DFT results

r²SCAN+rVV10 gives La2PBr2 in P-3m1 a magnetization M of 0.00 μB per atom.

Our DFT code (PBEsol) gives GaN: GaN with 1 C, 1 Mg and 1 H added, and 1 Ga and 2 N removed, structure 6a992a an energy relative to the starting structure of -1.58 eV.

VASP (PBEsol with hybrid band edges) gives a crystal of CuGaSe2 grown at anion share 0.5, copper share 1 and a temperature of 850 °C, with phosphorus doping of 10^19 per cm³ (remark: in holes, at the solubility limit) a log10 doping limit (cm⁻³) of 18.06.

PBE predicts that cubic PaRu3 in Pm-3m has a ρ of 13.48 g/cm³, a formation energy with respect to competing phases of -60 meV per atom, a cohesive energy E_c of 7.16 eV/atom and a D(E_F) of 1.09 per eV per atom.

Our DFT code (PBEsol) predicts that Si: the Si(001) surface with 1 Cl, 1 Ge and 3 Si added, structure 9e5367 has an energy relative to the starting structure of -1.84 eV.

VASP (PBEsol with hybrid band edges) gives a solid solution of 50 mol% ZnTe in CdTe, P-doped at a level of 10^18.13 cm⁻³, grown under hydrogen (10^0 bar, 750 °C, anion share 0.6) and thermally annealed at 400 °C a log₁₀ of the free-hole density n_h in cm⁻³ of 17.98, an acceptor depth of 0.0472 eV, a common logarithm of the compensating charge per cubic centimetre of 15.67 and a chemical-potential supersaturation of 0.0580 eV.

HSE06 predicts that orthorhombic Cs2TiS3 in Cmcm has a theoretical minimum direct band gap of 2.23 eV.

PBE gives the (20-21) surface plane of hexagonal ytterbium diboride in P6/mmm a γ_surf of 1.77 J m-2.

r2SCAN predicts that Pt3Cd2Ge in R-3m has a volume of 17.2 A^3/atom.

r2SCAN gives rhombohedral Ba2Pt in R-3m an E_f of -0.73 eV/atom.

In experiments on Dy (P63/mmc), the volume is 31.53 Å³/atom (49 K, diffraction). r2SCAN gives beta-dysprosium (ISPIN = 1) a volume of 31.9 A^3/atom.

r2SCAN predicts that TaPd2 in Immm has an E_f of -0.46 eV/atom.

HSE06 predicts that rhombohedral WTeO6 in R-3 has a theoretical minimum direct band gap of 3.93 eV.

RPBE gives the (10-13) surface plane of hexagonal W4TcP5 in P-6m2 (remark: on the WP side of (10−13), nearest to W) an E_a(N2(g) dissociative adsorption, RPBE) of 0.70 eV, a dissociation barrier of adsorbed N2 (RPBE) of 1.71 eV, a N2 dissociation TS energy (RPBE) of 0.70 eV and a RPBE dissociative adsorption energy of N2 (adjacent fragments) of -0.05 eV.

r2SCAN gives tetragonal TiOs2Si2 in I4/mmm a ρ of 11.51 g/cm³, a cohesive energy E_c of 6.53 eV/atom and a D(E_F) of 0.309 per eV per atom.

r²SCAN+rVV10 gives monoclinic Pd2Ag4Au3 in C2/m a ρ of 13.86 g/cm³, a formation energy with respect to competing phases of 12 meV per atom, a cohesive energy E_c of 3.77 eV/atom and a D(E_F) of 0.29 per eV per atom.

r2SCAN gives the (201) surface plane of tetragonal LiPr2Ni2 in P4/mbm (ISPIN = 1) a γ_surf of 0.91 J m-2.

Our DFT code (r²SCAN) gives ZnTe containing 10^19.1 P atoms/cm³, grown at 1000 °C and anion richness 0.27 (0 = anion-poor, 1 = anion-rich) (remark: in holes, at the solubility limit) a log10 doping limit (cm⁻³) of 20.39.

r²SCAN+rVV10 gives the (11-20) surface plane of trigonal SrGaGeH in P3m1 a γ_surf of 0.99 J m-2.

HSE06 predicts that orthorhombic Rb2Al2Si3O10 in Fdd2 has a theoretical band gap of 6.52 eV.

r²SCAN+rVV10 gives hexagonal Th3Si5 in P-62m (remark: the magnetic order is undecided) a magnetization M of 0.03 μB per atom.

r2SCAN gives monoclinic NiRhSb3Te in P21 a magnetization M of 0.00 μB per atom.

r²SCAN+U predicts that trigonal BaNiTeO6 in P312 has a magnetization M of 0.00 μB per atom.

B3LYP-D3(BJ) saddle energies with OrbMol vibrations in transition-state theory gives GeH2Me(NMe2), 100 °C a base-10 logarithm of the selectivity for oxide of 10.9.